{"formula": "In₂GaAlN₄", "sg": "P3m1, no. 156", "case": "P3m1 order with 30% unlike pairs", "xc": "HSE06@PBE", "calculated band gap Eg [eV]": 1.51}
{"formula": "InGaSeTe", "sg": "Ima2, no. 46", "xc": "HSE06", "calculated band gap Eg [eV]": 0.92}
{"formula": "LaCuSTe", "sg": "P21/c", "case": "+0.75% biaxial strain in the (010) plane", "xc": "PBEsol", "volume [Å3/atom]": 22.8, "experimental value": "unstrained LaCuSTe (P21/c): volume = 23.46 Å³/atom (153 K, diffraction)"}
{"formula": "HfZr₃O₈", "sg": "Cmmm, no. 65", "xc": "PBEsol+U", "calculated smallest direct gap [eV]": 3.636}
{"formula": "Si₃C₂Ge", "sg": "P3m1, no. 156", "case": "at 15 GPa", "xc": "r2SCAN", "N(E) within ~0.4 eV of EF [states/eV per atom]": 0.156}
{"formula": "SrNb2O6", "sg": "P4/mmm", "case": "+1.5% biaxial strain in the (001) plane", "xc": "r2SCAN", "calculated band gap Eg [eV]": 1.95, "experimental value": "unstrained SrNb2O6 (P21/c): band gap = 4.18 eV (powder, UV-vis diffuse reflectance absorption edge)"}
{"formula": "WTiS₃Se", "sg": "P3m1, no. 156", "xc": "GFN1-xTB (tight binding)", "bulk modulus B [GPa]": 56}
{"formula": "Ga4PAs3", "sg": "P3m1", "case": "at 4.5 GPa", "xc": "PW91", "directionally averaged hole effective mass (harmonic mean) [m_0]": 0.137}
{"formula": "Al₃ScN₄", "sg": "P4̄3m, no. 215", "case": "-1.6% uniaxial strain along [110]", "xc": "PBE", "density [g/cc]": 3.271, "nearest-neighbor distance averaged over all atoms [angstrom]": 1.940, "shortest N nearest-neighbour distance [angstrom]": 1.921, "maximum distance from N to its first-shell neighbors [angstrom]": 2.061, "mean lateral strain ε_lat [%]": 0.453}
{"formula": "La₂BiFeO₆", "sg": "R3̄, no. 148", "xc": "PBEsol", "volume [Å3/atom]": 14.3}
{"formula": "W₂Mo₂S₃Se₅", "sg": "Pm, no. 6", "case": "-2.4% biaxial strain in the (001) plane", "xc": "GFN1-xTB (tight binding)", "remark": "doubtful", "directionally averaged hole effective mass (harmonic mean) [m_0]": 1.151}
{"formula": "GeZrO₄", "sg": "Cmmm, no. 65", "case": "+1% uniaxial strain along [010]", "xc": "PBEsol", "volume [Å3/atom]": 11.2, "experimental value": "unstrained GeZrO4 (I41/a): volume = 10.41 Å³/atom (diffraction)"}
{"formula": "MgCdZn₄O₆", "sg": "P3m1, no. 156", "case": "+1.5% uniaxial strain along [1-100]", "xc": "PBEsol", "total energy per atom referenced to zero strain [meV atom⁻¹]": 0.972, "axial stress under uniaxial loading (tensile positive) [GPa]": 1.573}
{"formula": "BaZnSe₂", "sg": "P3m1, no. 156", "case": "at 1 GPa", "xc": "AM05", "calculated band gap Eg [eV]": 0.63}
{"formula": "4H-carborundum", "case": "+2.4% biaxial strain in the (0001) plane, other dimensions held", "xc": "WC", "calculated smallest direct gap [eV]": 3.207, "experimental value": "unstrained SiC (cubic, F-43m): smallest direct gap = 6.0 eV (300 K)"}
{"formula": "CsK2CoF5", "sg": "P4/mbm", "xc": "PBE+U", "largest local spin magnetic moment μ_spin [μ_B]": 2.730}